Computed values

In the lab, RbSbS2 (P1) shows a volume of 29.52 Å³/atom (diffraction). We ran r2SCAN on RbSbS2 in R-3m, no. 166 and found that its volume per atom is 27.6 Å3/atom. We ran r2SCAN on lithium pertechnetate in C2/c, no. 15 and found that its volume per atom is 14.8 Å3/atom. When Rb2FeGaO4 in Pc, no. 7 is calculated with r²SCAN+U, the volume per atom is 16.9 Å3/atom. In experiments on VF4 (P21/c), the volume is 12.83 Å³/atom (diffraction). When VF4 in Cmce is calculated with r²SCAN+U+rVV10, the volume per atom is 11.9 Å3/atom.